Computed values

DFT (PBEsol) predicts that zinc-blende BP (remark: without LO-TO splitting) has a highest zone-center phonon of 810 cm-1. Measurements on it find a highest zone-centre phonon of 794 cm⁻¹ (zinc blende, 300 K, Raman scattering).
DFT (PBEsol) predicts that rock-salt ScSe [#225] (+0.8% strain applied along the [111] axis) has a density of states within about 0.2 eV of the Fermi level of 0.589 states/eV per atom, a mean Fermi velocity of 6.683 10⁵ m/s, an energy relative to the unstrained cell of 0.271 meV/atom and a uniaxial stress, positive in tension of 0.547 GPa.
DFT (PBEsol) predicts that ZrTa2C3 (zirconium tantalum carbide) [#164] has a resistivity times mean free path, ρλ (along c) of 9.737 10⁻¹⁶ Ω m².
r2SCAN meta-GGA gives Pb2BiTaO6 [P4/mmm] a lattice constant a of 4.241 Å, a lattice constant c of 8.514 Å, a density of 9.761 g/cm³ and a mean distance to the nearest neighbour of 2.227 Å.
DFT (PBE) gives ScSbO4 [#65] (+1.8% shear, axes [001] and [010]) a mean distance to the nearest neighbour of 2.018 Å, a shortest distance from O to its first shell of neighbours of 1.976 Å and a longest distance from O to its first shell of neighbours of 2.180 Å.
DFT (PBEsol) predicts that AgCrS2 [C2/m] has a lattice constant a of 14.77 Å, a lattice constant b of 3.430 Å, a lattice constant c of 5.743 Å, a density of 5.169 g/cm³, a mean distance to the nearest neighbour of 2.344 Å and a β of the conventional cell of 98.34 °.
MACE-MPA-0 (machine-learned potential) predicts that GeSiO4 [R-3m] has a volume of 19.2 Å³/atom.
DFT-LDA predicts that ZrTa3AlC5 [R3m] (-2.25% uniaxial strain along [0001]) has a theoretical band gap of 0.00 eV.
HSE06 hybrid DFT predicts that zinc-blende AlP [#216] (uniaxial strain ∥ [001]: +1.5%, transverse dimensions constant) has a theoretical band gap of 2.29 eV. Experiment gives unstrained AlP (F-43m) a band gap of 2.5 eV (300 K).
PW91 gives the Mn-Co-Pd-Pt compound MnCoPd3Pt3 [#25] (in the unit cell of MnCoPd3Ni3) a density of states within about 0.2 eV of the Fermi level of 1.080 states/eV per atom, a spin polarisation near the Fermi level of -26.58 % and a largest spin moment on one atom of 3.643 μB.
PET-OMat-S (machine-learned potential) predicts that 2H-SiC has a volume of 10.5 Å³/atom. In the lab, it shows a volume of 10.34 Å³/atom (diffraction).
DFT (PBE) gives SnSi4Ge5 [R3m] (-2.25% biaxial strain in the (0001) plane, other dimensions held) a density of states within about 0.2 eV of the Fermi level of 0.082 states/eV per atom.